Simulation summary

| formula | symmetry | case | theory | remark | result | measured |
|---|---|---|---|---|---|---|
| tetragonal GaNi2O4 | I41/amd | platinum substituting for nickel, substitution level 1/8 | r2SCAN+rVV10 | doubtful: it includes the strain energy of another functional's geometry | substitution energy 1.20 eV | - |
| orthorhombic Cd4Hg2S5Te | C222 | neutral sulfur on the mercury site, supercell size: 24 atoms, reference: pure elements | r²SCAN | - | E_f 2.22 eV | - |
| tetragonal BeCd3Te4 | I-42m | gallium substituting for cadmium (site 1 of 2), substitution level 1/15 | r2SCANh | - | calculated largest energy gap near the Fermi level 1.091 eV; total magnetization of the cell 1 μ_B; largest single-site spin moment (m_max) 0.205 μ_B | - |
| monoclinic Al2Ru8TaZr5 | P2/m | - | MGGAC | - | density of electronic states g(E) within roughly 0.4 eV on either side of the Fermi level 0.246 states/eV per atom | - |
| monoclinic CdFO2Sb | P21/m | free-standing 2D crystal, thickness 1 layer | PBEsol+D3(BJ) | doubtful: it includes the strain energy of another functional's geometry | enthalpy of formation -1.36 eV atom⁻¹ | - |
| tetragonal AsSU | P4/nmm | (100) facet, film 3.8 angstroms in thickness | HSE | - | density of electronic states g(E) within roughly 0.2 eV on either side of the Fermi level 0.223 states/eV per atom; spin polarization near the Fermi level 32.30 %; largest single-site spin moment (m_max) 1.808 μ_B | - |
| tetragonal Cu4MnTe4 | I-42m | (001) facet, film 11.8 angstroms in thickness | BEEF-vdW | doubtful: it includes the strain energy of another functional's geometry | surface energy σ 0.40 J/m^2 | - |
| monoclinic Cd5S5SeZn | P2 | - | Stillinger-Weber (force field) | - | bulk elastic modulus 62 GPa | - |
| hexagonal CoNb3S6 | P6322 | cadmium substituting for cobalt, substitution level 1/4 | r2SCAN+rVV10 | - | density of electronic states g(E) within roughly 0.4 eV on either side of the Fermi level 0.372 states/eV per atom | - |
| triclinic Ga4In4Se7Te | P1 | neutral gallium vacancy (site 2 of 4), 32-atom supercell | HSE06+D3(BJ) | - | calculated largest energy gap near the Fermi level 0.876 eV; calculated energy gap between occupied and unoccupied states 0.038 eV; total magnetization of the cell 1 μ_B; largest single-site spin moment (m_max) 0.130 μ_B | - |
| orthorhombic Au4NbTa2Zr3 | Amm2 | - | r2SCAN+SOC | doubtful: it includes the strain energy of another functional's geometry | enthalpy of formation -0.35 eV atom⁻¹ | - |
| Nb4GeSe8 | F-43m | - | GGA-PBEsol | - | calculated energy gap 0.00 eV | - |
| tetragonal CuIr8 | I4/mmm | - | r2SCAN+SOC | - | density of electronic states g(E) within roughly 0.2 eV on either side of the Fermi level 1.056 states/eV per atom | - |
| In3Ga4AsSb6 | Cm | neutral Ga vacancy (site 3 of 4), 42-atom cell | r²SCAN | - | average displacement of first-nearest-neighbor atoms away from the defect site -0.226 Å; maximum change in position of a host atom 0.348 Å | - |
| monoclinic Cu4K3NaS4 | C2/m | - | GGA-PBEsol | - | electron effective mass m* 0.12 m_0 | - |
| tetragonal Hg5Mn2 | P4/mbm | - | r²SCAN | - | average volume per atom 21.0 Å3/atom | volume 20.39 Å³/atom (diffraction) |